In the lab, CdS (F-43m) shows a volume of 24.81 Å³/atom (diffraction). Calculations on zinc blende cadmium monosulfide [F-43m, no. 216] with PBEsol+D3 yield a volume of 24.4 Å³ per atom.
Calculations on gallium orthovanadate (GaVO<sub>4</sub>) [Fd-3m, no. 227] with HSE yield a bulk modulus of 198 GPa.